Computed values

formula, symmetry, case, method, result, experiment
cesium bismuth tantalum oxide (CsBiTa2O7), "Amm2, No. 38", -, DFT (r2SCAN), crystal density 7.72 g cm⁻³; energy relative to competing phases 35 meV/atom; cohesive energy 6.12 eV/atom, -
ZnMnPN3, Cc, -, r2SCAN+rVV10, crystal density 5.00 g cm⁻³; cohesive energy 4.49 eV/atom, -
LiFe6Ge6, P6/mmm, -, DFT (r2SCAN), cell volume per atom 14 Å^3/atom, volume 13.64 Å³/atom (diffraction)
lithium iron hydride (Li2FeH6), "Imm2, No. 44", -, DFT (r2SCAN), magnetic moment 0.0 Bohr magnetons per atom, -
La-Rh-Pb compound LaRhPb, "P-62m, No. 189", -, DFT-PBE, magnetic moment 0.0 Bohr magnetons per atom, -
alpha-gallium phosphate, -, -, DFT (r2SCAN), magnetic moment 0.0 Bohr magnetons per atom, -
KPrP4O12, "P21, No. 4", -, DFT (r2SCAN), cell volume per atom 14 Å^3/atom, "volume 13.73 Å³/atom (296 K, diffraction)"
CdI2-type palladium ditelluride, -, -, vdW-DF-cx, crystal density 8.29 g cm⁻³; energy relative to competing phases -45 meV/atom; total DOS at the Fermi energy 0.50 per eV per atom, "density 8.3 g/cm³ (Cd(OH)2 (C6) type, single crystal, X-ray density)"
zinc beryllium selenide (ZnBe3Se4), "P-43m, No. 215", -, DFT (r2SCAN), formation energy from the elements -0.9 eV/atom, -
lutetium manganese chromium oxide (Lu2MnCrO7), "C2, No. 5", -, r2SCAN+U, crystal density 7.84 g cm⁻³; energy relative to competing phases 77 meV/atom, -
Ba8(O2)9, Fmmm, start: HSE06, G0W0 from HSE06, "min. E_g^dir (G0W0, HSE06 start) 1.77 eV; minimum direct gap minus fundamental gap (G0W0 on HSE06) 0.00 eV", -
lithium cadmium chloride (Li2CdCl4), "Cmmm, No. 65", -, r2SCAN+rVV10, formation energy from the elements -1.8 eV/atom, -
Be2SiO4, Imma, -, DFT (r2SCAN), formation energy from the elements -2.8 eV/atom, "Be2SiO4 (phenakite, R-3): formation enthalpy -2143.1 kJ/mol, or -3.1731 eV/atom (298 K)"
lithium palladium iridium fluoride (LiPdIrF6), "P-31c, No. 163", -, DFT (r2SCAN), calculated band-gap energy 1.2 eV, -
titanium antimonide (Ti3Sb), "P63/mmc, No. 194", -, DFT (r2SCAN), magnetic moment 0.0 Bohr magnetons per atom, -
WO2 (tungsten dioxide), "P42/mnm, No. 136", -, r2SCAN+U, cell volume per atom 12 Å^3/atom, WO2 (P21/c): volume 11.09 Å³/atom (diffraction)
cesium palladium fluoride (CsPdF3), "Pm-3m, No. 221", transition: Néel, r2SCAN linear response, mean-field Néel temperature T_N from linear-response theory 990 K; paramagnetic Curie temperature θ_p from linear-response theory -945 K; linear-response magnon bandwidth W 335 meV; spin-wave speed c from linear-response exchange parameters 128.7 km s⁻¹, -
rubidium manganese oxide (RbMn3O6), "C2/m, No. 12", -, hybrid DFT (HSE06), E_g (HSE06) 2.63 eV, -
Sc3CNF2, P21/m, -, hybrid DFT (HSE06), calculated band-gap energy 1.3 eV, -
KNaMn2O4, Pmn21, -, r2SCAN+U+rVV10, energy relative to competing phases 10 meV/atom, -
yttrium tantalum rhenium nitride (Y2TaReN6), "Pmn21, No. 31", -, DFT (r2SCAN), calculated minimum vertical gap between the valence and conduction bands 0.40 eV, -
Pd-Co-Ga compound Pd2CoGa, "I4/mmm, No. 139", -, DFT (r2SCAN), crystal density 10.31 g cm⁻³; energy relative to competing phases 144 meV/atom; cohesive energy 4.28 eV/atom; total DOS at the Fermi energy 0.26 per eV per atom, -
zirconium titanium chloride (ZrTi2Cl6), "C2/m, No. 12", -, r2SCAN+U+rVV10, formation energy from the elements -1.8 eV/atom, -
V3OS, Cmcm, -, DFT-PBE, formation energy from the elements -1.0 eV/atom, -